SrNiSn4 (Cmcm) | r²SCAN | ρ 6.99 g/cm^3 | energy above the lowest-energy combination of other phases 61 meV per atom | E_coh 3.55 eV/atom | total density of states (TDOS) at EF 0.49 per eV per atom
InTeI (Pmmn) | r2SCAN+rVV10 (remark: without LO-TO splitting) | highest phonon wavenumber at q = 0 (without LO–TO splitting) 164 cm^-1
PtPd2Mg3Ca3 (#189) | r²SCAN | mean atomic volume 22.1 Å³/atom
GeTe (#62) | r2SCAN+rVV10 | ρ 5.85 g/cm^3 | E_coh 3.28 eV/atom [experiment: GeTe (R3m): cohesive energy 589 kJ/mol, or 3.05 eV per atom (heats of formation); GeTe (rhombohedral, low-temperature, R3m): density 6.2 g/cm³ (experimental density)]
CuKCl2 (#140) | r²SCAN | E_form -1.40 eV/atom
CsIr2Bi2 (I4/mmm), wavelength: 560, thickness: 10 | r²SCAN | ΔR between polarizations at 560 nm 11 points | mean absorption cross section per unit volume of a small sphere in water at wavelengths from 400 to 700 nm 14.2 μm² per μm³ | mean absorption cross section per unit volume of a small sphere in water at wavelengths from 700 to 1350 nm 4.3 μm² per μm³ | average interband ε2 from 800 to 2500 nm 5.7
TlBiI4O12 (#18) | r2SCAN+rVV10 | ρ 6.61 g/cm^3 | energy above the lowest-energy combination of other phases 8 meV per atom | E_coh 3.08 eV/atom
cubic NiP2 (Pa-3) | r2SCAN, at 300 K with vibrations | phonon-corrected volume V at 300 K from the r2SCAN meta-GGA 13.55 Å³/atom [experiment: NiP2 (C2/c): volume 14.50 Å³/atom (diffraction)]